Computed values

[r2SCAN, of the electrons alone, at long wavelengths] orthorhombic O5 Sr1 Ti2 (Cmmm, no. 65): birefringence = 0.354, refractive index = 2.470
[r2SCAN] Be2GaC (P-3m1): root-mean-square Fermi velocity = 11.77 10⁵ m/s, plasma frequency along a = 7.27 eV, plasma frequency along b = 7.27 eV, plasma frequency along c = 6.93 eV
[HSE06] rhombohedral Ag1 O3 Ta1 (R3̄, no. 148): calculated band gap = 3.89 eV
[r2SCAN+U with independent particles and HSE06's gap, at long wavelengths] tetragonal Fe1 Mg1 O4 Sc1 (P4₁22, no. 91), gap: HSE06, wavelength: 193, thickness: 500: long-wave refractive index by independent particles = 1.96, long-wave birefringence by independent particles = 0.007
[r2SCAN] cubic ScN: bulk modulus = 213 GPa; vs observed: bulk modulus = 221 GPa (powder, synchrotron XRD in a diamond anvil cell to 53.9 GPa)
[r2SCAN with the coupling to phonons] Zr5Al3 (P-3m1), spin-orbit: if heavy: Sommerfeld coefficient γ in r2SCAN, with any correction for spin-orbit coupling = 20.60 mJ/(mol K²)
[r2SCAN+rVV10] KZnP (P63/mmc): shear modulus = 32 GPa, Young's modulus = 77 GPa
[HSE06] tetragonal Ag1 Ga1 P4 Si1 Sn1 (P4̄2c, no. 112): calculated least direct gap = 1.16 eV, calculated band gap with spin-orbit coupling = 1.01 eV
[r2SCAN] orthorhombic N1 W9 (Amm2, no. 38): density = 18.73 g/cm³, energy above competing phases = 67 meV/atom, cohesive energy = 7.68 eV/atom, states at Fermi level = 0.46 per eV per atom
[r2SCAN] L12 Fe₃Pd: magnetic moment = 2.31 μB per atom
[r2SCAN+rVV10] gamma-In2Se3 (P61): lattice thermal conductivity in its best direction at 300 K by the Boltzmann equation in r2SCAN = 1.28 W/(m K)
[r2SCAN] monoclinic Ge1 Na2 S3 Sn1 (Cm, no. 8): calculated band gap = 1.73 eV
[r2SCAN] Ge3SiO8 (Immm): calculated band gap = 3.14 eV
[revTPSS] rhombohedral Al2 Fe5 W1 (R3̄m, no. 166): density = 9.27 g/cm³, states at Fermi level = 0.48 per eV per atom
[strained cells' stresses (r2SCAN+rVV10)] B8 MgTe: longitudinal modulus, as AMSET was given it = 86 GPa
[r2SCAN] trigonal Al2 Ca1 Ga2 N10 Ti5 (P3m1, no. 156): bulk modulus = 230 GPa
[r2SCAN] cubic Ga12 Mn1 Y4 (Im3̄m, no. 229): formation energy = -0.57 eV per atom
[phonons alone in PBEsol, with the spins held in order, at 300 K] tetragonal Co3 Fe4 (I4/mmm, no. 139): phonon-limited resistivity at 300 K = 2.54 μΩ cm, phonon-limited mean free path of electrons at 300 K = 62.0 nm
[PBEsol] (110) cubic Al2 Pt1 Rh1 surface (Fm3̄m, no. 225): surface energy = 1.37 J/m²
[r2SCAN] hexagonal As2 Hf3 Ru3 Si1 (P6̄2m, no. 189): density = 11.85 g/cm³, energy above competing phases = -37 meV/atom, cohesive energy = 6.33 eV/atom, states at Fermi level = 0.51 per eV per atom
[r2SCAN+rVV10] LiGa2SbTe2 (I-4m2): hole mass in the heaviest direction = 0.76 mₑ, holes' distance to the next band at their edge = 0.00 eV, holes' least distance to the next band, among the states near their edge = 0.00 eV, distance from the holes' edge to the other spin's = 0.00 eV
[Boltzmann equation in the hybrid HSE06] Si2ON2 (Imm2), temperature: 300: mean lattice thermal conductivity at 300 K by the Boltzmann equation in HSE06 = 91.72 W/(m K), lattice thermal conductivity in HSE06 at 300 K in the worst direction = 75.2 W/(m K), ratio of the best direction's lattice thermal conductivity to the worst's at 300 K by the Boltzmann equation in HSE06 = 1.65, mean width of the phonons, as a share of their frequency, at 300 K by the Boltzmann equation in HSE06 = 0.43 %, share of the lattice thermal conductivity that is tunnelling between modes at 300 K by the Boltzmann equation in HSE06 = 0.19 %
[PBEsol, with HSE06's band energies] tetragonal Ag1 Al1 As4 Si2 (I4̄, no. 82), carriers: holes: acoustic phonons' share of the holes' resistance, to the nearest 5% = 20 %, holes' density-of-states mass on HSE06's bands = 0.83 mₑ
[r2SCAN+U] orthorhombic Ni4 O9 Ta2 (Pbcn, no. 60): magnetic moment = 0.00 μB per atom